We ran WC on TiP-type ZrAs and found that its mean atomic volume is 20.1 Å³/atom. Measurements on it find a volume of 20.16 Å³/atom (diffraction).
We ran WC on rock-salt LiCl in Fm-3m (-1% biaxial strain in the (001) plane) and found that its me* is 0.46 m0.
We ran GGA-PBEsol on Mo2WNbSe8 in P3m1 and found that its electronic density of states near the Fermi level (within about 0.4 eV) is 0.219 states/eV per atom.
We ran r²SCAN on Y2TaNbO8 in C2 and found that its harmonic mean of the directional hole effective masses is 1.824 m0.
We ran r²SCAN on Cu2MoTi in P4mm and found that its mean atomic volume is 13.9 Å³/atom.
We ran GGA-PBE on rock-salt InN and found that its VRH shear modulus G is 95.68 GPa, its Young's modulus (Voigt–Reuss–Hill average) is 239.5 GPa, its second-order elastic constant C11 is 252.9 GPa, its second-order elastic constant C12 is 114.5 GPa, its second-order elastic constant C44 is 118.9 GPa and its Poisson's ratio (Voigt–Reuss–Hill average) is 0.252.
We ran GGA-PBEsol on Co2PdFe in P4/mmm and found that its magnetization M is 1.61 μB/atom.
We ran PET-OMat-S (machine-learned potential) on IrRuSi4 in R-3m and found that its lowest q = 0 optical phonon frequency ν_opt (minus sign if imaginary) is 73.14 cm⁻¹.
When InCuCs2Br6 in I4/mmm (+0.75% biaxial strain in the (110) plane) is calculated with PET-OMat-S (machine-learned potential), the mean atomic volume is 35.6 Å³/atom.
We ran GGA-PBEsol on ZrTi5N6 in C2/m and found that its electronic density of states near the Fermi level (within about 0.4 eV) is 0.422 states/eV per atom.
We ran HSE06@PBE on defect chalcopyrite Ga2ZnS4 (-1% uniaxial strain along [100]) and found that its calculated bandgap is 3.45 eV.
We ran GGA-PBE on a two-dimensional (2D) nanosheet of InBiSb4Te9 (-0.8% biaxial strain in its plane) and found that its calculated bandgap is 0.44 eV.
We ran GGA-PBE on Cu2AgCo in R-3m and found that its electronic density of states near the Fermi level (within about 0.2 eV) is 0.668 states/eV per atom, its average vF is 4.300 10⁵ m/s, its spin polarization P close to the Fermi level is -53.14 % and its largest atomic spin magnetic moment is 1.661 Bohr magnetons.
When Mo3MnP4 in P-6m2 (at 7.5 GPa) is calculated with revPBE, the electronic density of states near the Fermi level (within about 0.2 eV) is 0.468 states/eV per atom, the largest atomic spin magnetic moment is 0.001 Bohr magnetons and the spin polarization P close to the Fermi level is 7.31 %.
We ran GGA-PBE on Fe3Sn in Fm-3m and found that its second-order elastic constant C11 is 155.3 GPa, its second-order elastic constant C12 is 138.6 GPa, its second-order elastic constant C44 is 94.21 GPa and its Poisson's ratio (Voigt–Reuss–Hill average) is 0.375.
We ran GGA-PBE on ZnGeO3 in Cm and found that its mean atomic volume is 11.4 Å³/atom.
When CuCsCl3 in C2221 (+0.5% biaxial strain in the (001) plane) is calculated with GGA-PBEsol, the harmonic mean of the directional hole effective masses is 2.273 m0, the energy relative to the unstrained structure is 0.049 meV per atom and the ⟨σ∥⟩ (tension positive) is 0.165 GPa.
We ran GGA-PBEsol on HgNdMgLi in F-43m (remark: not the ground state) and found that its formation energy is -0.23 eV/atom.
We ran PET-OMat-S (machine-learned potential) on NbCrPbCaO6 in F-43m and found that its lowest q = 0 optical phonon frequency ν_opt (minus sign if imaginary) is -169.6 cm⁻¹.
We ran PBE+D3(BJ) on Sb4S4BrI3 in Pm (+1% uniaxial strain along [001]) and found that its unit-cell parameter a is 8.368 Å, its lattice parameter b is 4.017 Å, its lattice parameter c is 10.12 Å, its crystallographic density Dx is 5.253 g/cm3, its average nearest-neighbor distance ⟨dNN⟩ is 2.699 Å and its d_min(S–first shell) is 2.506 Å.
When AlIn3Sb4 in Pmm2 (-0.75% biaxial strain in the (100) plane) is calculated with GGA-PBEsol, the energy relative to the unstrained structure is 1.352 meV per atom and the ⟨σ∥⟩ (tension positive) is -0.682 GPa.
When PtPd2NiSi4 in Pm (+1.6% biaxial strain in the (100) plane) is calculated with GGA-PBE, the unit-cell parameter a is 5.444 Å, the lattice parameter b is 3.544 Å, the lattice parameter c is 6.107 Å, the crystallographic density Dx is 8.159 g/cm3, the average nearest-neighbor distance ⟨dNN⟩ is 2.406 Å and the d_min(Pt–first shell) is 2.487 Å.
When HfZr2Ge2O10 in R-3m is calculated with GGA-PBE, the me* is 0.65 m0.
We ran LDA on CdI2-type MnI2 (at 8 GPa) (remark: not the ground state) and found that its lowest q = 0 optical phonon frequency ν_opt (minus sign if imaginary) is 93.82 cm⁻¹.